- paraelectric LiNbO3 [R-3c, no. 167]: HSE06@PBE calculated smallest direct gap 4.687 eV; vs measured: LiNbO3 (R3c): smallest direct gap = 3.9 eV (single crystal, 298 K, direct transition)
- ClGa3O4 [P4/mmm, no. 123]: HSE06@PBE calculated smallest direct gap 1.956 eV
- Mo3S4Se2, free-standing 2D crystal: DFT (PBE) calculated smallest direct gap 1.589 eV
- rock-salt ZnO [Fm-3m]: mBJ calculated smallest direct gap 4.379 eV; vs measured: ZnO (wurtzite, P63mc): band gap = 3.2 eV
- Sc3AlN4 [Pm]: HSE03 calculated smallest direct gap 2.592 eV
- tungsten molybdenum sulfide (WMoS4) [P-6m2, no. 187]: TPSS calculated smallest direct gap 1.538 eV; vs measured: WMoS4 (alloy, P63/mmc): smallest direct gap = 1.85 eV (photoluminescence)
- WO3 [Pm-3m], +1.6% biaxial strain in the (111) plane: HSE06@PBE calculated smallest direct gap 3.078 eV; vs measured: unstrained WO3 (P21/c): smallest direct gap = 3.5 eV (direct optical gap, photoelectrochemical)
- indium gallium aluminum oxide (InGa2AlO6) [R3, no. 146], shear strain of +3.38% between the [0001] and [11-20] directions: DFT-LDA calculated smallest direct gap 2.837 eV
- Mg2Se3TeZn2 [Fmm2, no. 42], ε_biax = +0.75% in the (001) plane: HSE06@PBE calculated smallest direct gap 2.365 eV
- KF [Fm-3m]: DFT (PBE) calculated smallest direct gap 5.996 eV; vs measured: band gap = 10.9 eV
- Cl2N2SnTi [Pmm2, no. 25]: WC calculated smallest direct gap 1.360 eV
- Al2In3P2Sb3 [Imm2, no. 44]: DFT (PBE) calculated smallest direct gap 0.174 eV